L12 LaSn3 (Pm-3m)
functional: r2SCAN
calculated bandgap: 0.00 eV
observed: band gap 0 eV (a metal, no gap)

Na2Zn(PO4)(OH) (P21/c)
functional: HSE06
calculated bandgap: 5.62 eV

LiScGeO₄ (Pnma, orthorhombic)
functional: HSE06
calculated bandgap: 5.98 eV

Li₃CuO₃ (P4₂/mnm, tetragonal)
functional: r2SCAN+U
calculated bandgap: 1.65 eV
observed: Li3CuO3 (phase not stated): band gap 0.88 eV (298 K, n-type)

CuAlTeSe (Cc, monoclinic)
functional: HSE06
calculated bandgap: 2.22 eV

GeSi₂Se₆ (Fdd2, orthorhombic)
functional: HSE06
calculated bandgap: 2.78 eV

Ba₃Sc(BO₃)₃ (R-3, rhombohedral), start: r²SCAN
functional: GW (G0W0 from r2SCAN)
calculated bandgap: 7.55 eV

chalcopyrite copper aluminum selenide
functional: HSE06
calculated bandgap: 2.33 eV
observed: band gap 2.71 eV (chalcopyrite)

Co₁₆CrGe₇O₃₂ (P-43m, cubic)
functional: HSE06
calculated bandgap: 3.18 eV

gallium mononitride
functional: DD-RSH-CAM with spin-orbit coupling
calculated bandgap: 3.62 eV
observed: band gap 3.42 eV (direct)

BaRuTeO₆ (P312, trigonal)
functional: r2SCAN
calculated bandgap: 0.69 eV

InAsTe₃ (R3m, rhombohedral)
functional: vdW-DF-cx
remark: without spin-orbit coupling
calculated bandgap: 0.00 eV

Zr₈SnGe₇O₃₂ (I-4, tetragonal)
functional: HSE06
calculated bandgap: 5.79 eV

CaCdO2 (Pnma)
functional: r2SCAN
calculated bandgap: 1.21 eV
observed: Cd0.5Ca0.5O (alloy, Fm-3m): optical gap 2.83 eV

Ge₂AsS₂ (C2/m, monoclinic)
functional: HSE06
calculated bandgap: 0.00 eV

NaB₃ (P4/mbm, tetragonal)
functional: HSE06
calculated bandgap: 1.62 eV